Computed values

[HSE06] vanadium fluorophosphate (C2/c, no. 15): calculated band gap = 2.87 eV
[r²SCAN, from the elastic constants] argyrodite-type Ag8SiS6 (Pna21, no. 33): polycrystalline longitudinal sound velocity = 3.32 km/s, transverse elastic wave velocity v_t of the polycrystalline material = 1.43 km/s, Debye temperature θ_D calculated from elastic constants = 177 K [experimental value: Debye temperature 163.8 K (polycrystal, 300 K, from elastic constants, ultrasonic speeds of sound)]
[r2SCAN] Nb4CrSi3 (I4/mcm, no. 140): max. atomic moment = 2.49 μ_B, saturation magnetisation μ_0M_s = 0.00 T, absolute value of the spin polarization at E_F = 0.00 %, energy of the lowest non-ferromagnetic order relative to the ferromagnetic state = -290 meV per magnetic atom
[r2SCAN] LiPd8Sb2 (Immm, no. 71): magnetization M = 0.00 μB/atom